Simulation summary

According to PET-OMat-S (machine-learned potential), TiRuFeGe (space group F-43m) (+3% uniaxial strain along [001]) has a V/N of 13.4 A^3/atom.
At the PBEsol level, rocksalt PbSe (space group Fm-3m) (-2.4% biaxial strain in the (110) plane) shows a total energy per atom referenced to zero strain of 11.08 meV per atom and an average in-plane stress (σxx + σyy)/2 (tensile > 0) of -2.674 GPa.
At the HSE06 level, Mg2VO3 (space group C2/m) shows a maximum local spin moment of 2.348 Bohr magnetons.
At the DD-r2SCANH level, Ac₂O₃ (space group P-3m1) (at 8 GPa) shows a computed smallest direct gap of 6.112 eV.
According to SevenNet-l3i5 (machine-learned potential), CdSn4Se5 (space group I4/m) has a compression modulus of 49 GPa.
At the DD-RSH-CAM level, Au2CuPS4 (space group I-4) shows a computed smallest direct gap of 1.705 eV.
According to RPA@r2SCAN, NbPtAl₂ (space group P4/mmm) has a formation energy per atom of -0.66 eV per atom.
At the HSE06 level, Ti₄S₃O₃ (space group C2) (remark: doubtful) shows a computed energy band gap of 1.39 eV.
At the r2SCAN+rVV10 level, Hf2TiS6 (space group C2/m) shows a formation energy per atom of -1.77 eV per atom.
According to r2SCAN, CaMg₂N₂ (space group P-3m1) has a highest zone-center phonon frequency of the computed cell of 542.4 cm-1.
At the PBEsol level, Li2AlBS4 (space group I-4) shows an elastic stiffness coefficient c13 of 51.28 GPa, an elastic stiffness coefficient c33 of 69.75 GPa, an elastic stiffness coefficient c44 of 42.95 GPa, an isotropic Poisson ratio (VRH) of 0.301, a longitudinal sound velocity vl (polycrystalline) of 6.534 km s⁻¹ and a speed of sound (shear waves, polycrystal) of 3.487 km s⁻¹.
At the GLLB-SC level, ordered Ga₀.₅Al₀.₅Sb (space group P3m1) (+2% uniaxial strain along [0001]) shows a computed smallest direct gap of 0.465 eV.
According to r2SCAN, GaAlAsN (space group P3m1) has a V/N of 16.4 A^3/atom.
According to r2SCAN, CdP2 (space group I4122) has an a of 7.750 Å, a c of 4.480 Å, a density of 4.303 g/cc and an average nearest-neighbor distance of 2.344 Å. As measured, it has a = 7.683, c = 4.46 Å (X-ray diffraction). As measured, CdP2 (α, Pna21) has a density of 4.18 g/cm³ (single crystal, X-ray).
At the HSE06 level, Ti₄CuZn (space group P4/mmm) (remark: doubtful: it includes the strain energy of another functional's geometry) shows a formation energy per atom of -0.13 eV per atom.
According to PBEsol, Mo₂Al (space group P-3m1) has a resistivity ρ at 300 K of 14.1 uOhm cm.
At the r2SCAN+D3(BJ) level, GaClBrI (space group P2₁/m) shows a conduction-band effective mass of 0.58 m0.
At the optB88-vdW level, TeCl₃ (space group Cm) shows a computed smallest direct gap of 2.072 eV.
At the r2SCAN level, V3Cr7W2 (space group Immm) shows a formation energy per atom of 0.09 eV per atom.
According to PET-OMAD-S (machine-learned potential), Y₂PtZn (space group Amm2) has a V/N of 21.8 A^3/atom.
At the PBEsol level, CaZrB₄ (space group P6/mmm) shows an elastic stiffness coefficient c33 of 341.7 GPa, an elastic stiffness coefficient c44 of 140.7 GPa, a polarization-averaged intraband plasma energy of 4.340 eV, an in-plane Drude plasma frequency of 4.602 eV, a c-axis Drude plasma frequency of 3.764 eV and an orientationally averaged ρλ figure of merit of 14.35 10⁻¹⁶ Ω m².
At the MACE-MPA-0 (machine-learned potential) level, ordered ScSe₀.₅Te₀.₅ (space group R-3m) shows an elastic stiffness coefficient c44 of 48.20 GPa, an isotropic Poisson ratio (VRH) of 0.260, a longitudinal sound velocity vl (polycrystalline) of 4.580 km s⁻¹, a speed of sound (shear waves, polycrystal) of 2.608 km s⁻¹ and an elastic-constant Debye temperature TD of 303.2 K.
At the LDA level, RbAgHfF6 (space group P312) shows a V/N of 17.8 A^3/atom.
At the BEEF-vdW level, LiTlZrF₆ (space group P312) (+3% biaxial strain in the (0001) plane) shows a total energy per atom referenced to zero strain of 4.118 meV per atom and an average in-plane stress (σxx + σyy)/2 (tensile > 0) of 1.353 GPa.